Calculated properties

revPBE run on delta-tantalum nitride (remark: doubtful) finished: mean density of states in a window of roughly ±0.2 eV centred on E_F = 0.389 states/eV per atom
DFT-PBE run on rutile germanium dioxide, starting from orthorhombic Pnnm finished: computed electronic band gap = 1.6 eV; vs expt.: optical gap = 5.35 eV (rutile, direct-allowed transition)
DFT-PBEsol run on tungsten disilicide (WSi2) (P6/mmm, No. 191) finished: enthalpy of formation = 0.2 eV/atom; vs expt.: WSi2 (I4/mmm): formation enthalpy = -22.168 kcal/mol (298 K)
SevenNet-l3i5 (machine-learned potential) run on ordered Ga0.25Al0.75As (P2/m, No. 10), ε_biax = +2% in the (100) plane finished: E_strain = 3.315 meV per atom, mean biaxial stress (tension positive) = 1.399 GPa
DFT-PBEsol run on TiTaNbCo9 (P4mm), +1.6% biaxial strain in the (001) plane finished: mean density of states in a window of roughly ±0.4 eV centred on E_F = 1.189 states/eV per atom, mean biaxial stress (tension positive) = 5.764 GPa
SevenNet-l3i5 (machine-learned potential) run on ordered RuNi3Ge0.5Si1.5 (Pm, No. 6) finished: bulk modulus B = 185 GPa
DFT (LDA) run on ordered Cd0.75Zn0.25Te0.5Se0.5 (Amm2, No. 38), uniaxial ε_[001] = -3.6%, ε_⊥ = 0 finished: computed electronic band gap = 0.3 eV
MACE-MPA-0 (machine-learned potential) run on ordered LiTa0.5Nb0.5O3 (P4/m, No. 83) finished: polycrystalline shear modulus in the Voigt-Reuss-Hill approximation = 92.70 GPa, VRH-averaged elastic modulus E = 227.9 GPa, elastic modulus C11 = 223.2 GPa, elastic modulus C12 = 96.18 GPa, elastic modulus C13 = 57.45 GPa, elastic modulus C33 = 423.1 GPa
DFT-r2SCAN run on ZrMoS4 (P-6m2), -0.75% uniaxial strain along [11-20] (remark: doubtful) finished: mean density of states in a window of roughly ±0.2 eV centred on E_F = 0.133 states/eV per atom
GFN1-xTB (tight binding) run on Sn2Si7C (P1, No. 1), +2.4% equibiaxial strain in (001), other strain components zero finished: E_strain = 7.218 meV per atom, mean biaxial stress (tension positive) = 2.084 GPa
DFT-PBEsol run on Cd2Zn3SeTe4 (R3m), -0.8% uniaxial strain along [1-100] finished: volume per atom = 29 Å³ per atom
PBE+D3(BJ) run on TaYBr2Cl6 (P1, No. 1) finished: m_e* = 2.23 m0
HSE06@PBE run on corundum-type In2O3 (R-3c), +1% biaxial strain in the (0001) plane finished: computed minimum direct energy gap = 2.627 eV; vs expt.: unstrained In2O3 (Ia-3): band gap = 2.6 eV
r2SCAN+D3(BJ) run on TiSiO4 (Cmmm) finished: volume per atom = 9 Å³ per atom
DFT-r2SCAN run on wurtzite cadmium selenide finished: length of lattice vector a = 4.343 angstrom, unit-cell parameter c = 7.083 angstrom, density = 5.492 g/cm3, average nearest-neighbor distance ⟨d_NN⟩ = 2.657 angstrom; vs expt.: a = 4.3, c = 7.01 Å (wurtzite, 300 K), density = 5.6738 g/cm³ (cadmoselite, X-ray density)
PBE+U run on GdFe2Ni6Si3 (C2/c) finished: net magnetic moment μ = 0.2 μB/atom
DFT-PBE run on alpha-GaPO4 (P3121), +2.4% biaxial strain in the (0001) plane, other dimensions held finished: average nearest-neighbor distance ⟨d_NN⟩ = 1.597 angstrom, shortest bond length from P to its first coordination sphere = 1.548 angstrom, maximum first-shell bond length around phosphorus = 1.549 angstrom
DFT-r2SCAN run on InBa2SbO6 (R-3, No. 148), constrained to the Ba2BiSbO6 lattice finished: computed minimum direct energy gap = 0.636 eV
DFT (LDA) run on Al2YLaO6 (I-42m, No. 121), constrained to the LaBiAl2O6 lattice finished: computed minimum direct energy gap = 3.467 eV
GW (G0W0 from PBE) run on 2H-tungsten ditelluride finished: computed electronic band gap = 1.1 eV; vs expt.: WTe2 (1T' monolayer, Pmn21): band gap = 0.06 eV (monolayer, film, ARPES)
DFT-PBEsol run on SiO2 (I4/mmm), at 9 GPa finished: computed minimum direct energy gap = 5.535 eV; vs expt.: SiO2 (P42/mnm) at ambient pressure: optical gap = 8.75 eV (single crystal, 290 K, optical absorption threshold)
GW (G0W0 from PBEsol) run on ordered In0.5Ga0.5S (R3m, No. 160) finished: computed electronic band gap = 1.8 eV
DFT-PBEsol run on TiCoSi (Pnma) finished: length of lattice vector a = 6.056 angstrom, cell length b = 3.675 angstrom, unit-cell parameter c = 6.812 angstrom, density = 5.910 g/cm3, average nearest-neighbor distance ⟨d_NN⟩ = 2.369 angstrom, shortest bond length from Co to its first coordination sphere = 2.260 angstrom; vs expt.: a = 6.1 Å (powder, Guinier X-ray diffraction, on the paper's own axes)
SCAN run on CaTlGaN2 (Cm) finished: computed minimum direct energy gap = 0.892 eV